First-principles data

crystal  symmetry  method  remark  result  experiment
Sr2ScRuO6  Fm-3m, No. 225  LDA  not the ground state  electronic density of states near the Fermi level (within about 0.2 eV) 0.506 states/eV per atom; electron spin polarization in an energy window around EF 10.74 %; largest single-site spin moment (m_max) 0.874 μB  Sr2ScRuO6 (P21/c): ordered moment 1.97 μB (for Ru, 3 K, neutron powder diffraction)
Ba4BiTaO8  Cmmm, No. 65  GGA-PBEsol  -  ΔEf -2.62 eV/atom  -